Al1 K1 Sb4 [Pnma], temperature: 300 / PBEsol / lattice thermal conductivity along c at 300 K by the Boltzmann equation in PBEsol: 0.44 W/(m K)
wurtzite LaN [P63mc], temperature: 300 / PBEsol / lattice thermal conductivity along c at 300 K by the Boltzmann equation in PBEsol: 29.61 W/(m K)
β-NaFeO2-type magnesium silicon nitride, temperature: 300, grain: 1000 / PBEsol / lattice thermal conductivity along c at 300 K by the Boltzmann equation in PBEsol: 54.50 W/(m K) [measured: thermal conductivity 23 W/(m K) (ceramic, 300 K)]
Cu2 Ge1 S3 Te1 Zn1 [P1], temperature: 300 / PBEsol / lattice thermal conductivity along c at 300 K by the Boltzmann equation in PBEsol: 7.07 W/(m K)
clinoenstatite-type magnesium metagermanate, temperature: 300 / PBEsol / lattice thermal conductivity along c at 300 K by the Boltzmann equation in PBEsol: 14.61 W/(m K)
InAl7Sb8 [F-43m], temperature: 300 / PBEsol / lattice thermal conductivity along c at 300 K by the Boltzmann equation in PBEsol: 20.49 W/(m K)
lithium oxybromide antiperovskite, temperature: 300 / PBEsol / lattice thermal conductivity along c at 300 K by the Boltzmann equation in PBEsol: 5.09 W/(m K)
Mg3ZnSe4 [P-43m], temperature: 300 / PBEsol / lattice thermal conductivity along c at 300 K by the Boltzmann equation in PBEsol: 12.44 W/(m K)
La1 O12 Sc4 Y3 [Pm], temperature: 300 / PBEsol / lattice thermal conductivity along c at 300 K by the Boltzmann equation in PBEsol: 2.86 W/(m K)
Ag2 Ga2 Se1 Te3 [C2], temperature: 300 / PBEsol / lattice thermal conductivity along c at 300 K by the Boltzmann equation in PBEsol: 1.70 W/(m K)
ordered Cd0.8Zn0.2Te [R3m], temperature: 300 / PBEsol / lattice thermal conductivity along c at 300 K by the Boltzmann equation in PBEsol: 3.69 W/(m K)
Be1 O4 Sr1 Zn2 [I-42m], temperature: 300, grain: 20 / PBEsol / lattice thermal conductivity along c at 300 K by the Boltzmann equation in PBEsol: 4.68 W/(m K)
chalcopyrite BeSiAs2, temperature: 300 / PBEsol / lattice thermal conductivity along c at 300 K by the Boltzmann equation in PBEsol: 115.66 W/(m K)
GaAlSb2 [R3m], temperature: 300 / PBEsol / lattice thermal conductivity along c at 300 K by the Boltzmann equation in PBEsol: 30.03 W/(m K)
O4 Sb1 Ti1 [P-1], temperature: 300 / PBEsol / lattice thermal conductivity along c at 300 K by the Boltzmann equation in PBEsol: 2.93 W/(m K)
strontium orthogermanate [P21/c], temperature: 300 / PBEsol / lattice thermal conductivity along c at 300 K by the Boltzmann equation in PBEsol: 1.63 W/(m K)
Ni3 Sb4 Zr3 [I-43d], temperature: 300 / PBEsol / lattice thermal conductivity along c at 300 K by the Boltzmann equation in PBEsol: 4.54 W/(m K) [measured: thermal conductivity 4.588 W/(m K) (300 K)]
ScInO3 [P63cm], temperature: 300 / PBEsol / lattice thermal conductivity along c at 300 K by the Boltzmann equation in PBEsol: 3.11 W/(m K)